- TiFe2MnO6 (R3, #146): r2SCAN+U with independent particles and r2SCAN+U's gap, at long wavelengths static birefringence Δn (IPA) 0.143, zero-frequency IPA refractive index n(0) 2.51
- AlInTe2IBr (P3m1, #156): r2SCAN+rVV10 with independent particles and HSE06's gap, at long wavelengths static birefringence Δn (IPA) 0.025, zero-frequency IPA refractive index n(0) 2.38
- Ga4In6Te25 (C2/m, #12): an independent-particle absorption spectrum (r2SCAN+rVV10, shifted to HSE06's gap) static birefringence Δn (IPA) 0.898, spread of the absorption onset energy E_onset between polarisations 0.18 eV, zero-frequency IPA refractive index n(0) 3.58, ion-clamped dielectric constant within the independent-particle approximation (IPA) 12.82, theoretical maximum solar cell efficiency for a film 50 nm thick 11.4 %, computed absorption onset relative to the band gap 0.60 eV
- WS2 (P-62c): r2SCAN with independent particles and HSE06's gap, at long wavelengths static birefringence Δn (IPA) 0.635, zero-frequency IPA refractive index n(0) 3.27; vs experiment: WS2 (P63/mmc): size of the birefringence 1.31 (roughly, optically negative, for light of 1,550 nm, by spectroscopic ellipsometry, on exfoliated multilayer flakes), refractive index 3.75 (at 1550 nm, in the basal plane, spectroscopic ellipsometry)